DFT results

compound, space group, system, experiment, functional, remark, result
orthorhombic BInIr2, "Cmcm, No. 63", -, -, LDA, "doubtful: the average over energy may be far from the value at the Fermi level itself, and can even change the other way", density of states within about 0.2 eV of the Fermi level 0.320 states/eV per atom
monoclinic O2Si, "C2/m, No. 12", -, O2Si (P3121): volume = 12.62 Å³/atom (diffraction), MACE-MPA-0 (machine-learned potential), -, volume 8.5 Å³ per atom
NiPd2Co, I4/mmm, -, -, LDA, without LO-TO splitting, highest zone-center phonon frequency 256 cm⁻¹
tetragonal Co4InSc5, "P4/mmm, No. 123", -, -, mBEEF, doubtful: it includes the strain energy of another functional's geometry, formation energy -0.45 eV per atom
tetragonal Be2SSe, "I-42d, No. 122", (100) plane strained biaxially by -3%, -, PET-OMAD-S (machine-learned potential), -, volume 14.9 Å³ per atom
hexagonal C3Nb4Ti, "P63/mmc, No. 194", pressure: 16 GPa, -, vdW-DF2, -, density of states within about 0.4 eV of the Fermi level 0.655 states/eV per atom
trigonal BeCd2Se2Te, "P3m1, No. 156", with the lattice vectors of BeZn2Se2Te, -, PBEsol, -, mean distance to the nearest neighbour 2.338 Å; mean distance from the Cd site to its 4 nearest neighbours 2.508 Å
monoclinic Au5Si, "C2/m, No. 12", -, -, PBEsol, -, density of states within about 0.2 eV of the Fermi level 0.285 states/eV per atom
β-PbO2, P42/mnm, -0.5% biaxial strain in the (110) plane, unstrained PbO2 (P42/mnm): volume = 13.88 Å³/atom (diffraction), LDA, -, volume 13.7 Å³ per atom
tetragonal CuPPt5, "P4/mmm, No. 123", (001) plane strained biaxially by +1.5%, -, HSE06, -, computed band gap 0.00 eV
trigonal Cd3S6Te2Zn5, "P3m1, No. 156", -, -, TPSSh, -, computed smallest direct gap 1.049 eV
tetragonal CrPt4, "I4/m, No. 87", with the lattice vectors of CrRh4, -, WC, -, density of states within about 0.2 eV of the Fermi level 1.104 states/eV per atom